DFT results

When CdS [P63mc] is calculated with r2SCAN, the r2SCAN gap without the coupling is 1.62 eV. Experiment gives CdS (F-43m) a band gap of 2.5 eV.
When MnCrVO4 [#74] is calculated with r2SCAN+U, the electrons per atom (filled shells, O 2p) is 5.1 and the band centre from the valence band top (filled shells, O 2p) is -4.62 eV.
When Sr2YCoO6 [#139] is calculated with r2SCAN with spin–orbit coupling, the magnetic anisotropy constant is -1.27 MJ/m³ and the magnetic anisotropy energy is -1.0 meV per magnetic atom.
We ran r2SCAN+rVV10 on KRe2O4F7 [#13] and found that its mean Bader charge (K) is 0.93 e, its mean Bader charge (Re) is 3.22 e, its mean Bader charge (O) is -0.72 e and its mean Bader charge (F) is -0.64 e.
When clinopyroxene CaZnGe2O6 [#15] is calculated with r2SCAN with spin–orbit coupling, the r2SCAN gap with the coupling is 3.29 eV.
When CsCdZnCl5 [#15] is calculated with r2SCAN+rVV10, the energy of formation is -1.67 eV per atom.
When CdZn3O4 [#31] is calculated with r2SCAN, the shear modulus is 33.3 GPa, the Young's modulus is 92.3 GPa, the Poisson ratio is 0.39, the density is 6.05 g/cm³, the hydrostatic bulk modulus is 138 GPa and the universal anisotropy index is 0.08.
We ran r2SCAN+rVV10 on BaLa2S4 [#62] and found that its volume is 27.7 Å³ per atom.
We ran r2SCAN on Y6Ni2Zn [Immm] and found that its bulk modulus is 59 GPa.
We ran r2SCAN on Hf3Zr3MnTe2 [#189] and found that its elastic constant (C11) is 194 GPa, its elastic constant (C12) is 95.6 GPa, its elastic constant (C13) is 84.2 GPa, its elastic constant (C33) is 139 GPa and its elastic constant (C44) is 78.4 GPa.
When CsNpPuO6 [#12] is calculated with r2SCAN+U, the volume is 19.1 Å³ per atom.
When Mn2Pd4GaSb [R-3m] is calculated with r2SCAN, the interband ε2 (3 eV) is 10 and the interband ε2 (5 eV) is 8.2.